We ran r2SCAN+U on Sr3MnSnO7 (I4mm) (remark: has imaginary modes; without LO-TO splitting) and found that its top zone-centre optical mode is 830 1/cm.
We ran r2SCAN meta-GGA on PbSO4 (Pnma, orthorhombic) (remark: has imaginary modes; without LO-TO splitting) and found that its top zone-centre optical mode is 1247 1/cm. Measurements on it find a highest zone-centre phonon of 1157 cm⁻¹ (Raman).
We ran r2SCAN+rVV10 on K4CdP2 (R-3m) (remark: without LO-TO splitting) and found that its top zone-centre optical mode is 349 1/cm. In the lab, K4CdP2 (R-3m) shows a highest zone-centre phonon of 355 cm⁻¹ (powder, far-infrared absorption).
We ran r2SCAN meta-GGA on CuInSiS4 (I-4) (remark: without LO-TO splitting) and found that its top zone-centre optical mode is 521 1/cm.
We ran r2SCAN+rVV10 on SnTe2Se6 (C2/m, monoclinic) (remark: without LO-TO splitting) and found that its top zone-centre optical mode is 237 1/cm.
When HgC4N2H4Br2 (C2/m) is calculated with r2SCAN+rVV10 (remark: without LO-TO splitting), the top zone-centre optical mode is 3180 1/cm.
We ran r2SCAN+U on NiCo2SiO4 (Cm, monoclinic) (remark: without LO-TO splitting) and found that its top zone-centre optical mode is 929 1/cm.
When 6H-perovskite Ba3MgSb2O9 is calculated with r2SCAN meta-GGA (remark: without LO-TO splitting), the top zone-centre optical mode is 768 1/cm.